First-principles data

crystal, space group, case, experiment, method, remark, result
In4Ga3AlSb8, P-4m2, -, -, PET-OMat-S (machine-learned potential), -, lowest optical-branch frequency at the BZ center (negative for an imaginary mode) 26.70 cm-1; lattice thermal conductivity (κxx + κyy + κzz)/3 at 300 K 8.817 W/m·K; lattice thermal conductivity perpendicular to the c axis at 300 K 9.716 W/m·K; c-axis component of the lattice thermal conductivity tensor at 300 K 7.019 W/m·K; average κL at 300 K (isotopically pure) 8.877 W/m·K
TiIrRhPt, "Pmmm, No. 47", -, -, DFT (PBEsol), -, B0 288 GPa
LaInF6, "Fm-3m, No. 225", -, -, DSH+SOC, -, calculated minimum direct band gap 12.82 eV
KNbS2, "P-6m2, No. 187", -, -, WC, doubtful: it includes the strain energy of another functional's geometry, E_form -1.4 eV per atom
SnGe3, "P3m1, No. 156", uniaxial [11-20] strain of -1%, -, DFT (PBEsol), -, atomic volume 25 Å³ per atom
Rb2TeO2F4, "I4/m, No. 87", -, -, DFT (PBEsol), -, "lowest optical-branch frequency at the BZ center (negative for an imaginary mode) 67.68 cm-1; orientationally averaged electronic relative permittivity εr,∞ 2.199; mean long-wavelength refractive index 1.483; birefringence Δn (ne − no) 0.047"
Y2Se3, C2/m, +3% biaxial strain in the (001) plane, -, HSE06 hybrid DFT, -, lowest optical-branch frequency at the BZ center (negative for an imaginary mode) 68.38 cm-1
Sr2Ge, "Fm-3m, No. 225", -, -, DFT-LDA, without LO-TO splitting, ω_max(Γ) 123 cm-1
CuAlSe2, P42/m, -, "CuAlSe2 (chalcopyrite, I-42d): band gap = 2.7 eV (direct)", HSE06+D3(BJ), -, calculated minimum direct band gap 3.961 eV
GaIn4As3Sb2, R3m, -, -, DFT (PBEsol), -, E_form -0.1 eV per atom
Ru2Ni3, C2/m, -, -, rVV10, -, DOS near EF (about ±0.4 eV) 1.513 states/eV per atom; spin polarization ratio near the Fermi energy -19.09 %; max. atomic spin moment ms 0.474 μB
LiZn2GaCd, "I-4m2, No. 119", -, -, r2SCAN meta-GGA, -, atomic volume 19 Å³ per atom
ZnHg3S4, "Amm2, No. 38", -, -, Stillinger-Weber (force field), without LO-TO splitting, ω_max(Γ) 511 cm-1
CoNiCuIn, "Pmmm, No. 47", -, -, WC, -, magnetization M 0.3 Bohr magnetons per atom
Sc2TiS4, "Cmmm, No. 65", at the lattice parameters of Sc2HfS4, -, DFT (PBEsol), -, magnetization M 0.1 Bohr magnetons per atom
SrPdGa, "P-6m2, No. 187", -, -, vdW-DF3-opt1, -, calculated Eg 0.0 eV
NaLi3ZrSe4, "P-43m, No. 215", -, -, DFT (PBEsol), -, hole effective mass (harmonic mean over directions) 1.653 m₀; Voigt–Reuss–Hill shear modulus 6.59 GPa; polycrystalline Young's modulus (Hill) 17.83 GPa; elastic stiffness constant C11 38.53 GPa; elastic stiffness constant C12 11.13 GPa
ScClIBr, "C2, No. 5", -, -, HSE06+D3, -, maximum zone-centre phonon frequency ω_max of the modelled cell 320.5 cm-1; formation energy referenced to the C2/m phases of ScClI2 and ScClBr2 3.709 meV atom⁻¹
CaSn2Sb, "P4/mmm, No. 123", (001) plane strained biaxially by -4.5%, -, r2SCAN meta-GGA, -, strain along the (001) plane normal 7.648 %
BaPdGeSi2, "I4mm, No. 107", -, -, DFT (PBEsol), -, E_form -0.6 eV per atom
TaNbO2I4, "Cm, No. 8", -, -, MACE-MPA-0+D3(BJ) (machine-learned potential), -, atomic volume 27 Å³ per atom
CV2, P-3m1, -, -, HSE12, without LO-TO splitting, ω_max(Γ) 716 cm-1
CsC2O2, C2/m, -, -, DFT (PBEsol), -, lowest optical-branch frequency at the BZ center (negative for an imaginary mode) 52.97 cm-1
BeHg2Zn2S5, "R3m, No. 160", -, -, AM05, -, electron effective mass m* 0.12 m₀
Al4SeS3, Cm, -, -, DFT-LDA, doubtful, electron effective mass m* 0.41 m₀
RbCdBiI6, P312, at 1.5 GPa, -, r2SCAN meta-GGA, -, atomic volume 43 Å³ per atom
InGaAlN3, "P63mc, No. 186", -, -, PET-MAD-S 1.6 (machine-learned potential), -, lowest optical-branch frequency at the BZ center (negative for an imaginary mode) 57.12 cm-1; lattice thermal conductivity (κxx + κyy + κzz)/3 at 300 K 73.51 W/m·K; lattice thermal conductivity perpendicular to the c axis at 300 K 83.25 W/m·K; c-axis component of the lattice thermal conductivity tensor at 300 K 54.03 W/m·K; average κL at 300 K (isotopically pure) 75.49 W/m·K
α-AgGaO2, -, "under biaxial strain of -3% in the (0001) plane, other dimensions fixed", "unstrained AgGaO2 (3-layer polytype, R-3m): band gap = 2.5 eV (powder, diffuse reflectance)", vdW-DF-C09, -, calculated Eg 0.7 eV
Al7P5As2, "R3m, No. 160", -, -, SevenNet-l3i5+D3(BJ) (machine-learned potential), -, E_form -0.5 eV per atom
ZrVSe3Te, P3m1, -, -, rVV10, -, elastic stiffness constant C13 13.71 GPa; elastic stiffness constant C33 43.95 GPa; elastic stiffness constant C44 12.76 GPa; max. atomic spin moment ms 1.274 μB; Poisson's ratio (Voigt–Reuss–Hill average) 0.271
La3As2S, "P-3m1, No. 164", -, -, revTPSS, -, atomic volume 28 Å³ per atom
ScGaCO, "R-3m, No. 166", at the lattice parameters of ScAlCO, -, HSE06 hybrid DFT, -, calculated Eg 1.4 eV